First-principles data

Cr<sub>3</sub>Zn<sub>3</sub>O<sub>8</sub> (R-3m) (ferromagnetic alignment) was studied in MS1, where its net magnetic moment μ equals 0.57 μB/atom.
hcp copper (P6<sub>3</sub>/mmc) ((0001) biaxial strain, ε = +4.5%) was studied in MACE-MPA-0 (machine-learned potential), where its cell volume per atom equals 12.8 Å3/atom. As measured, unstrained Cu (Fm-3m) has a volume of 11.79 Å³/atom (293 K, diffraction).
PdHCl<sub>6</sub> (C2/m) was studied in rev-vdW-DF2, where its cell volume per atom equals 21.4 Å3/atom.
FePt<sub>2</sub>Ga (I4/mmm) was studied in GGA-PBEsol, where its bulk modulus B<sub>0</sub> equals 219 GPa.
Within optB86b-vdW, K<sub>2</sub>MnI<sub>6</sub> (Fm-3m) is found to have a largest on-site spin moment of 3.280 μB.
Pd5Ag2Sb (I4/mmm) was studied in LDA (remark: doubtful: it includes the strain energy of another functional's geometry), where its heat of formation equals -0.22 eV atom⁻¹.
RbCuMnTe2 (I-4m2) was studied in SCAN+rVV10, where its cell volume per atom equals 28.3 Å3/atom.
Within r²SCAN+rVV10, Mn3AlB4 (Pmmm) (+2% biaxial strain in the (001) plane, other dimensions held) is found to have a net magnetic moment μ of 0.92 μB/atom.